Simulation summary

1. PbGeO₄, film, in (010) orientation,, about 10 Å thick ({110} on the underlying tetragonal axes), with Se for the outermost O: rev-vdW-DF2 (remark: doubtful: the cell isn't fully relaxed) work function 5.8 eV
2. demicheleite-(I) (bismuth sulfide iodide), (010) face, 4.2 Å film: DFT (PBEsol) electron affinity (EA) 4.2 eV [measured: BiSI (Pnma): electron affinity 4.3 eV (film, nanostructure, UPS ionisation energy minus optical gap)]
3. Nb3AsP2 in Cm, C substituting for As (site 1 of 2), 25% C: DFT (PBEsol) a 15.08 Å, lattice constant b 3.318 Å, c lattice constant 9.984 Å, mean dopant–neighbour distance over the 6 closest atoms 2.385 Å, volume change per atom -2.962 %
4. rhombohedral BiSbSeTe₂ in R3m, #160, 2D sheet, 1 layer: PBE+D3(BJ) (remark: doubtful) electron affinity (EA) 4.2 eV
5. rock-salt CdTe in Fm-3m, (110) surface, 12.9 Å film: DFT-LDA work function 5.2 eV [measured: CdTe (F-43m): work function 5.7 eV (p-type)]
6. rhombohedral Sb₂Se₂Te in R3̄m, #166, 2D sheet, 1 layer: HSE03 calculated minimum direct energy gap 1.227 eV
7. monoclinic TiZrHfPb₃O₉ in Cm, #8: DFT (PBE) (remark: doubtful) average electron effective mass 1.29 mₑ
8. hexagonal AlKGeO₄ in P6₃, #173: revPBE+D3(BJ) volume 15 Å³/atom
9. trigonal Sn₂CdCl₆ in P3̄1m, #162: r2SCAN meta-GGA (remark: doubtful: it includes the strain energy of another functional's geometry) enthalpy of formation -1.1 eV/atom
10. orthorhombic SnSi₃ in Fmm2, #42: r2SCAN meta-GGA a 4.027 Å, lattice constant b 9.646 Å, c lattice constant 10.18 Å, density 3.408 g/cc, mean NN distance 2.420 Å, minimum pair distance r_min (H atoms omitted) 2.375 Å
11. monoclinic Al₄SiO₈ in C2/m, #12, (001) face, 14.8 Å film: RPBE electron affinity (EA) 3.7 eV
12. LiPdGa2 in Fm-3m, neutral Li vacancy, 32-atom cell, from the pure elements: DFT (PBE) (remark: doubtful: it includes the strain energy of another functional's geometry) formation energy 0.4 eV
13. rhombohedral AlGaIn₂O₆ in R3, #146: PBE+D3(BJ) enthalpy of formation -2.0 eV/atom
14. orthorhombic NiPtSi₂ in Pmn2₁, #31, (010) face, 10.8 Å film: DFT-LDA calculated bandgap energy 0.0 eV
15. PdTe2 in Pa-3: PET-MAD-S 1.6 (machine-learned potential) volume 25 Å³/atom [measured: PdTe2 (P-3m1): volume 23.90 Å³/atom (113 K, diffraction)]
16. BaGeF6 in R-3m, Al substituting for Ge, under +1.6% of biaxial strain in the (0001) plane, 1 in 4: RPBE calculated largest energy gap near the Fermi level 5.742 eV, calculated HOMO-LUMO gap 0.057 eV
17. beta-cobalt metal, (110) face, 7.3 Å film: DFT (PBEsol) surface energy σ 2.9 J/m² [measured: Co (Fm-3m): mean surface energy 2.282 J/m² (high temperature, near melting point)]
18. FeB-type NiY, (001) face, 13.5 Å film: DFT (PBEsol) work function 3.2 eV
19. VSiC2 in P63mc, neutral C vacancy (next to 3 Si and 1 V), 32-atom cell: DFT (PBEsol) mean radial shift ⟨Δr⟩ of the defect's first neighbours (negative if inward) -0.144 Å, greatest distance moved by any host atom 0.300 Å
20. NaCoZr2F11 in C2/m, O substituting for F (site 5 of 5), 9.09% O: LDA+U net μ_spin per cell 4 μB, maximum spin magnetic moment on a single atom 3.166 μB
21. tetragonal BFN in P4/mmm, #123, Sc at the Ba position (Sc_{Ba}), 1 in 6: DFT (PBEsol) (remark: not the ground state; doubtful) energy of substitution 0.1 eV
22. Ru2PAs in Pmc21: vdW-DF-cx (remark: doubtful: it includes the strain energy of another functional's geometry) enthalpy of formation -0.3 eV/atom
23. hafnium nitride bromide, 2D sheet: DFT (PBEsol) a 3.584 Å, distance between the outermost atomic planes 6.485 Å
24. MgZn2O3 in P3m1: DFT (PBEsol) (remark: doubtful) average electronic part of the relative permittivity 4.313, isotropically averaged refractive index n(λ → ∞) 2.077
25. zinc blende gallium(III) phosphide in F4̄3m, #216, (110) face, 5.8 Å film: PBE+D4 surface energy σ 1.1 J/m² [measured: surface energy 1.9 J/m² (zinc-blende, (110) face)]
26. orthorhombic CrAlCdS₄ in Imma, #74: WC (remark: doubtful: it includes the strain energy of another functional's geometry) ΔE_mix vs. Fd3̄m CdCr₂S₄ and Fd3̄m CdAl₂S₄ -2.273 meV/atom
27. Rh2O3(II)-type indium sesquioxide, (010) face, 8.4 Å film: HSE06@PBE electron affinity (EA) 6.1 eV [measured: In2O3 (Ia-3): electron affinity 4.45 eV]
28. Mo4SeTe7 in Pm, Al substituting for Mo (site 2 of 4), 12.5% Al: rev-vdW-DF2 a 6.071 Å, lattice constant b 3.489 Å, c lattice constant 14.11 Å, mean dopant–neighbour distance over the 6 closest atoms 2.864 Å, volume change per atom 0.492 %
29. hexagonal niobium(IV) selenide in P6₃/mmc, #194, 2D sheet, 2 layers: optB88-vdW work function 5.7 eV [measured: NbSe2 (P63/mmc): work function 5.9 eV]
30. orthorhombic TiZrHf₂O₈ in Pmmm, #47: r2SCAN meta-GGA enthalpy of formation -3.7 eV/atom
31. beta-iron monoboride: r2SCAN meta-GGA (remark: doubtful: it includes the strain energy of another functional's geometry) enthalpy of formation -0.2 eV/atom [measured: formation enthalpy -72.8 kJ/mol (orthorhombic, 298 K)]
32. orthorhombic MoV₃Ti₄N₄ in Pmm2, #25, S at the N position (S_{N}) (site 2 of 4), 12.5% S: AM05 DOS near EF (about ±0.4 eV) 0.757 states/eV per atom